Simulation summary

We ran r2SCAN+D3(BJ)-ATM on Ag₇In₃ (C2/m) and found that its D(E) averaged from about 0.2 eV below to about 0.2 eV above E_F is 0.254 states/eV per atom.
We ran LDA on a (001)-cut slab of BaRhIn₂ (ca. 8 Å thick) and found that its theoretical band gap is 0.0 eV.
We ran PBEsol on CsHg₂GaSe₄ (I222) and found that its lowest Γ-point phonon frequency excluding acoustic modes (imaginary reported as negative) is 19.20 cm-1.
When a 2D sheet of In₂Ga₂S₃Se (Cm) (layer count 2) is calculated with SCAN (remark: doubtful), the VBM depth below vacuum is 6.3 eV.
When Sc substituting for Ni in ilmenite NiTiO3 (R-3) (12.5% Sc) is calculated with r2SCAN+rVV10 (remark: not the ground state), the total magnetic moment per cell is 13 μ_B and the maximum local spin moment is 1.628 μ_B.
We ran PBEsol on W substituting for Zn in orthorhombic ZnGeN2 (Pna21) (1 in 8) (remark: doubtful: the moment doesn't fit the electron count, so bands are partly filled on this k-mesh) and found that its total magnetic moment per cell is 0.922 μ_B and its maximum local spin moment is 0.400 μ_B.
When the point defect La_Ba in BaCaPtAl (R3m) (substituted fraction x = 1/7) is calculated with PET-MAD-S 1.6 (machine-learned potential), the energy of substitution is 0.0 eV.
In experiments on InMnBr3 (Pnma), a = 9.431, b = 3.99, c = 15.353 Å (on the paper's own axes). When InMnBr₃ (Pnma) is calculated with r2SCAN, the cell length a is 9.623 Å, the length of lattice vector b is 3.974 Å and the lattice constant c is 15.39 Å.
We ran PET-OMAD-S (machine-learned potential) on the point defect Ir_Sc in 2H-ScCuO₂ (substituted fraction x = 1/8) and found that its energy of substitution is 8.2 eV.
We ran r2SCAN on HfZrTi₄N₆ (P3m1) and found that its cell length a is 3.078 Å and its lattice constant c is 15.04 Å.
We ran MACE-MPA-0 (machine-learned potential) on Ta2NiSi2 (C2/m) and found that its polycrystalline shear modulus in the Voigt-Reuss-Hill approximation is 112.9 GPa, its Hill Young's modulus E_H is 292.2 GPa, its ν (Hill average) is 0.294, its polycrystalline longitudinal elastic wave velocity v_l is 5.850 km s⁻¹, its transverse wave speed c_T in a polycrystalline solid is 3.159 km s⁻¹ and its Debye temperature from elastic constants is 435.6 K.
We ran r2SCAN on Nb₅MoC₆ (P6̄2m) and found that its transverse wave speed c_T in a polycrystalline solid is 3.891 km s⁻¹ and its Debye temperature from elastic constants is 577.1 K.
We ran r2SCAN-L on Ca₂Al₃Si₄ (P2₁) and found that its D(E) averaged from about 0.4 eV below to about 0.4 eV above E_F is 0.346 states/eV per atom.
We ran PBEsol on HfZrTi₂O₈ (P2) and found that its average volume per atom is 10 Å3/atom.
When the point defect Bi_Se (3-fold site) in TiSe₅ (Cmcm) (5% Bi substitution) is calculated with r2SCAN+D3(BJ), the cell length a is 3.538 Å, the length of lattice vector b is 13.55 Å, the lattice constant c is 12.20 Å, the mean distance between the dopant and its 3 nearest neighbours is 2.853 Å and the ΔV_atom/V_atom is 0.820 %.
We ran r2SCAN on KAuC₂ (C2/m) and found that its theoretical band gap is 2.0 eV.
When a (001) slab of TlFeBr₄ (Pnna) (5.1 Å thick film) is calculated with PBEsol (remark: not the ground state), the CBM depth below vacuum is 5.4 eV.
When Ti4W (P21/m) is calculated with EAM (force field), the compression modulus is 138 GPa.
We ran r2SCAN on a (001) slab of Ba₂Se₃ (P1̄) (13.0 Å thick film) and found that its VBM depth below vacuum is 4.4 eV.
When the point defect Ga_In (site 2 of 2) in KInBr₃ (P3̄) (substituted fraction x = 1/8) is calculated with OFR2 (remark: doubtful: it includes the strain energy of another functional's geometry), the energy of substitution is 0.2 eV.
We ran PBEsol on Hf₄C₂SiGe (P6̄m2) and found that its D(E) averaged from about 0.2 eV below to about 0.2 eV above E_F is 0.315 states/eV per atom, its polycrystalline shear modulus in the Voigt-Reuss-Hill approximation is 108.9 GPa, its Hill Young's modulus E_H is 269.1 GPa, its single-crystal elastic constant C11 is 295.9 GPa, its single-crystal elastic constant C12 is 85.37 GPa and its single-crystal elastic constant C13 is 116.0 GPa.
We ran PBEsol on a (101̄0) slab of Ca₂PbBr₆ (P3̄1m) (12.6 Å thick film) and found that its CBM depth below vacuum is 2.8 eV.
We ran HSE06 on the point defect V_Te× (next to 4 Mg) in Mg₂Cd₃Se₂Te₃ (Imm2) (30 atoms per supercell, pure elements as reference) (remark: doubtful: it includes the strain energy of another functional's geometry) and found that its E_f is 3.9 eV.
When a (112̄0) slab of Sn₂Ge₃SeTe₄ (R3m) (4.3 Å thick film) is calculated with PET-OMAD-S (machine-learned potential), the surface energy per unit area is 0.3 J/m2.
We ran r2SCAN on the (100) surface of YNbSi (I4/mmm) (3.9 Å film) and found that its workfunction is 3.3 eV.
When a neutral Co vacancy (site 2 of 2) in VCo4Al5 (P4/mmm) (40-atom cell, from the pure elements) is calculated with PET-OMat-S (machine-learned potential), the E_f is 1.4 eV.
We ran HISS on the point defect Mo_Si in SiC₂N₄ (Pn3̄m) (substituted fraction x = 1/8) and found that its theoretical gap between the highest occupied and lowest unoccupied levels is 3.058 eV, its total magnetic moment per cell is 2 μ_B and its maximum local spin moment is 1.037 μ_B.
We ran r2SCAN on Ir₃Rh₅Sn₄ (Pm) and found that its average distance from Rh to its 13 nearest neighbors is 2.876 Å and its average distance from Ir to its 13 nearest neighbors is 2.876 Å.
We ran HSEsol on BaGe₃ (I4/mmm) and found that its average volume per atom is 23 Å3/atom.
We ran PBEsol on Hf₆CN (P3̄1c) and found that its D(E) averaged from about 0.4 eV below to about 0.4 eV above E_F is 0.743 states/eV per atom, its polycrystalline shear modulus in the Voigt-Reuss-Hill approximation is 75.24 GPa, its Hill Young's modulus E_H is 194.0 GPa, its single-crystal elastic constant C11 is 248.6 GPa, its single-crystal elastic constant C12 is 109.3 GPa and its single-crystal elastic constant C13 is 97.63 GPa.
Measurements on Fe3Ga (Fm-3m) find an ordered moment of 1.7 μB (for Fe). When L12 Fe₃Ga is calculated with r2SCAN, the D(E) averaged from about 0.4 eV below to about 0.4 eV above E_F is 0.459 states/eV per atom, the spin polarization ratio near the Fermi energy is -45.49 % and the maximum local spin moment is 2.552 μ_B.
We ran HISS on the point defect Ta_Ti in Ti₂In₃ (P4/m) (substituted fraction x = 1/12) and found that its D(E) averaged from about 0.4 eV below to about 0.4 eV above E_F is 0.369 states/eV per atom.